Computed values

compound, space group, system, functional, result, lab value
zinc orthoarsenite, "Pbam, #55", -, r2SCAN+rVV10, volume 15.3 Å³ per atom, volume = 15.58 Å³/atom (diffraction)
MgInAlO₄, "C2/m, #12", -, "PBEsol, harmonic", minimum PBEsol ω_opt at Γ (< 0 if imaginary) 100 cm⁻¹; highest Γ-point phonon frequency without LO-TO splitting (PBEsol) 692 cm⁻¹; lowest cell-doubling zone-boundary phonon frequency from PBEsol (imaginary frequencies given as negative) 65 cm⁻¹; most negative imaginary-mode wavenumber calculated with the PBEsol functional (0 if none) 0 cm⁻¹; maximum phonon frequency (PBEsol) 791 cm⁻¹; average phonon wavenumber in GGA-PBEsol 397 cm⁻¹, -
"In2O3: In2O3 with 2 Ga, 1 O and 1 Si added, and 3 In removed, in charge state −1, structure 408c95", -, -, r2SCAN meta-GGA, energy change from the start -0.67 eV, -
CaLaRu₂Ga₂, "P4mm, #99", (001) surface plane, RPBE, RPBE adsorption energy of N 0.01 eV, -
LiMg₂AlO₄, "Cmmm, #65", -, r2SCAN meta-GGA, calculated band gap 6.42 eV, -
Li₂Ca₂O₃, "Immm, #71", -, r2SCAN meta-GGA, crystal density 2.82 g cm⁻³; decomposition energy (negative if stable) 312 meV/atom; cohesive energy 4.64 eV per atom, -
surface of H₃C–Si–O–Si(CH₂)–OH dimers, -, -, "Quantum ESPRESSO (PBE, equivalent core)", left-atom Si 2p core level shift 1.36 eV; right-atom Si 2p core level shift 1.81 eV, -
LiVMoO₆, "Cm, #8", -, r2SCAN+U, crystal density 3.97 g cm⁻³; decomposition energy (negative if stable) 11 meV/atom, -
LaBS₃, "Pna2₁, #33", -, r2SCAN meta-GGA, volume 21.3 Å³ per atom, -
Mg(NH₂)₂, "I-42d, #122", (110) surface plane, r2SCAN+rVV10, γ_surf 0.49 J m-2, -
U₂RhHg₂, "I4/mmm, #139", -, r2SCAN meta-GGA, magnetic moment 0.00 Bohr magnetons per atom, -
palladium on platinum (111) at 400 °C under an applied strain of +0.5%, -, -, VASP (RPBE), εd − EF -1.61 eV; energy of the most favorable exchange with the second layer -0.05 eV; energy of CO adsorption -1.47 eV; M–CO stretching frequency of atop CO 451 cm⁻¹, -
La₃Rh₄As₄, "Pmmm, #47", -, r2SCAN meta-GGA, crystal density 8.39 g cm⁻³; cohesive energy 5.29 eV per atom; electronic density of states at the Fermi level N(EF) 0.289 per eV per atom, -
"1,1,1-trifluoro-N-methylsilanamine at 230 °C", -, -, B3LYP-D3(BJ), ETS on oxide 0.50 eV; energy change for the reaction on oxide -0.60 eV, -
NaSr₆N₃I₄, "R-3m, #166", -, r2SCAN+rVV10, magnetic moment 0.00 Bohr magnetons per atom, -
KCu₃S₂, "C2/m, #12", H interstitial, "r2SCAN, against HSE06's band edges", donor ionization energy 1.15 eV; Hi acceptor level above the VBM 0.78 eV; deepest defect level measured from the nearest band edge 0.75 eV, -
Si(001) surface with an additional 1 P and 1 H (configuration 19180a), -, -, our DFT code (PBEsol), energy change from the start -2.00 eV, -
defect chalcopyrite zinc gallium selenide, "I-4, #82", -, HSE06 hybrid DFT, calculated smallest valence-to-conduction band separation at the same k-point 2.57 eV, "band gap = 2.47 eV (powder, 295 K, diffuse reflectance)"
CsCl-type HfCo, -, -, r2SCAN meta-GGA, formation energy -0.41 eV per atom, formation enthalpy = -85.7 kJ/mol (by direct synthesis calorimetry)
inverse perovskite LiSrF₃, -, -, r2SCAN+rVV10, crystal density 4.60 g cm⁻³; cohesive energy 5.07 eV per atom, -
"WS₂:Nb ([Nb] = 10^20.62 cm⁻³, growth temperature 600 °C, anion share 0.1)", -, -, VASP (PBEsol with hybrid band edges), log10 of the hole concentration in cm⁻³ 20.62; acceptor energy level 0.186 eV; solute supersaturation Δμ 0.651 eV, -
KPbBiF₆, "Cmcm, #63", -, r2SCANh, magnetic moment 0.00 Bohr magnetons per atom, -
cesium tetrabromopalladate(II), "P4₂/mnm, #136", (100) surface plane, r2SCAN+rVV10, γ_surf 0.18 J m-2, -
CsNi₂As₂, "I4/mmm, #139", -, r2SCAN meta-GGA, magnetic moment 0.00 Bohr magnetons per atom, -